Computed values

PBEsol predicts that cadmium incorporated on the indium sublattice (Cd_In) (site 1 of 3) in InGaSb₂ [P1, no. 1] (1 out of 6) has a lattice constant a of 4.426 Å, a lattice constant b of 7.753 Å, a lattice constant c of 11.80 Å, a mean distance from the doped site to its 4 nearest neighbours of 2.754 Å and a change in volume per atom of -0.878 %.
HSE06 predicts that CdZnGe₂O₆ [R3, no. 146] has a calculated band gap of 3.5 eV.
r²SCAN gives the (100) surface of MgBi2O6 [P42/mnm] (7.3 Å film) a calculated smallest direct gap of 1.184 eV. As measured, bulk MgBi2O6 (P42/mnm) has an optical gap of 1.61 eV (diffuse reflectance).
PBEsol gives the (100) surface of Si9C [Imm2] (7.3 Å film) a surface energy of 1.4 J/m².
RPBE predicts that a (10-10)-oriented slab of Li₃LaBi₂ (~12 Å thick, outermost Li replaced by In) has a density of states within about 0.2 eV of the Fermi level of 0.362 states/eV per atom.
PBE predicts that V₆Ni₁₆Si₇ G-phase has a density of states within about 0.4 eV of the Fermi level of 0.932 states/eV per atom, a spin polarisation near the Fermi level of 20.00 % and a largest spin moment on one atom of 0.870 μB.
r²SCAN+rVV10 predicts that hcp cadmium (remark: doubtful) has a density of states within about 0.2 eV of the Fermi level of 0.247 states/eV per atom and a mean Fermi velocity of 13.26 10⁵ m/s.
HSE06 gives GeSi₂O₆ [C2, no. 5] a calculated band gap of 6.7 eV.
HSE06@PBE predicts that a 2D sheet of Hg₃AsSe₃SI [P6₃mc, no. 186] (3-layer-thick film) has a calculated band gap of 1.6 eV.
PBE gives D022 NbAl3 [I4/mmm] a density of states within about 0.4 eV of the Fermi level of 0.143 states/eV per atom.
LDA predicts that L21 Ni₂ZnGe has a density of states within about 0.4 eV of the Fermi level of 0.519 states/eV per atom.
PBE predicts that the (001) surface of Ti2VC3 [Immm] (18.0 Å film) has a calculated band gap of 0.0 eV.
r²SCAN gives the (001) face of anhydrite (calcium sulfate) (thickness t = 3.5 Å) a calculated band gap of 5.6 eV.
HSE06@PBE gives MgCd4Se5 [Cm] a calculated band gap of 1.5 eV.
PBE gives the (11-20) face of cesium hexafluoroantimonate (CsSbF₆) [R-3, no. 148] (thickness t = 11.3 Å) an electron affinity of 3.9 eV.
PBE gives B2 RuAl [Pm-3m] a volume of 14 Å³ per atom. Experimentally, RuAl (Pm-3m) has a volume of 13.39 Å³/atom (diffraction).